DFT results

[hybrid DFT (HSE06)] FeAl (Imma), (001) surface, 12.3 Å film: calculated bandgap = 0.0 eV [measured: bulk FeAl (Pm-3m): band gap = 0 eV (metallic, no gap)]
[N12] marcasite-type osmium ditelluride: calculated bandgap = 0.6 eV
[WC] iron diboride, (10-10)-oriented film, about 10 Å thick: calculated bandgap = 0.0 eV
[HISS+SOC] LiLuSTe (P3m1, trigonal): calculated bandgap = 2.5 eV
[hybrid DFT (HSE06)] ordered RbI1.75Cl0.25 (Amm2, orthorhombic): calculated bandgap = 2.8 eV
[HISS+SOC] YHBrI (P-3m1, trigonal): calculated bandgap = 4.2 eV
[DFT (r2SCAN)] wurtzite MgS (P63mc), (11-20) surface, 10.1 Å film: calculated bandgap = 4.1 eV
[HSE03] RhSn4 (I41/acd, tetragonal): calculated bandgap = 0.0 eV